| Formula | Symmetry | Case | Functional | Remark | Result | experimental value |
|---|---|---|---|---|---|---|
| Mg<sub>3</sub>ZnO<sub>4</sub> | Pmn2<sub>1</sub> | - | r2SCAN meta-GGA | - | ΔH<sub>f</sub> -2.56 eV atom⁻¹ | - |
| SrGaSn | P6<sub>3</sub>/mmc | - | the Boltzmann equation for a metal (r²SCAN, scaled by Ziman's formula, with PBEsol's spin-orbit correction) | - | phonon-limited electrical resistivity at 77 K from the Ziman formula 15.24 μΩ·cm | - |
| CaIn | I4/mmm | - | isotropic Eliashberg theory in r²SCAN | - | isotropic Eliashberg T<sub>c</sub> 0.0 K | - |
| Ti3Ge | I-4 | - | r2SCAN meta-GGA | - | RMS Fermi velocity v<sub>F</sub>,rms 1.32 10⁵ m/s; plasma frequency along the a axis 1.20 eV; ω<sub>p</sub>,b 1.20 eV; ħω_p,c 1.91 eV | - |
| TiOF (titanium(III) oxyfluoride) | P4<sub>2</sub>/m | double counting: following, bands: r2scan, kelvin: 600, wavelength: 5000 | r²SCAN+DMFT at 600 K with no U on the anions, paramagnetic, at long wavelengths | - | static electronic refractive index (DFT+DMFT) 2.03 | - |
| CaGe<sub>2</sub>O<sub>5</sub> | P-1 | - | r2SCAN meta-GGA | - | bulk modulus B 135 GPa | - |
| monoclinic hafnium dioxide | P2<sub>1</sub>/c | - | HSE06 hybrid DFT | - | theoretical electronic band gap 5.72 eV | band gap 5.8 eV (monoclinic) |
| Eu<sub>3</sub>Si<sub>6</sub>O<sub>9</sub>N<sub>4</sub> | P3 | - | Boltzmann equation in the hybrid HSE06 | without scattering by spins, k-mesh untested | ratio of the largest to the smallest principal lattice thermal conductivity at 300 K calculated with the HSE06 hybrid functional 1.6; smallest principal value of the lattice thermal conductivity tensor at 300 K (HSE06) 1.45 W/(m K); average lattice thermal conductivity at 300 K from the Boltzmann transport equation (HSE06) 2.04 W/(m K) | - |
| Sc2Ga3 | Fdd2 | - | r2SCAN meta-GGA | - | ΔH<sub>f</sub> -0.64 eV atom⁻¹ | - |
| Rb<sub>2</sub>ThMo<sub>3</sub>O<sub>12</sub> | C2/c | - | r²SCANh | - | ΔH<sub>f</sub> -2.54 eV atom⁻¹ | - |
| Pt<sub>7</sub>SnGe<sub>2</sub> | I4/mmm | - | r2SCAN meta-GGA | - | increase in Raman shift of the highest-energy Raman-allowed mode under a linear compression of 1% 16.2 1/cm | - |
| S (sulphur) | C2/c | - | HSE06+D3 | - | net magnetic moment μ 0.00 μB per atom | - |
| rhombohedral BFO | R3c | - | r²SCAN+U+rVV10 | without LO-TO splitting | maximum zone-center phonon frequency (no LO-TO splitting) 663 1/cm | highest zone-centre phonon 525 cm⁻¹ (rhombohedral R3c, bulk sample, E mode, Raman spectroscopy) |
| Th<sub>2</sub>C | Fd-3m | - | r2SCAN meta-GGA | - | V/N 25.0 Å^3/atom | - |
| LiCa<sub>3</sub>OsO<sub>6</sub> | R-3c | - | r2SCAN meta-GGA | - | shear elastic modulus 62 GPa; E-modulus 157 GPa | - |
| B32 LiGa | - | - | r2SCAN meta-GGA | - | V/N 14.7 Å^3/atom | volume 14.54 Å³/atom (diffraction) |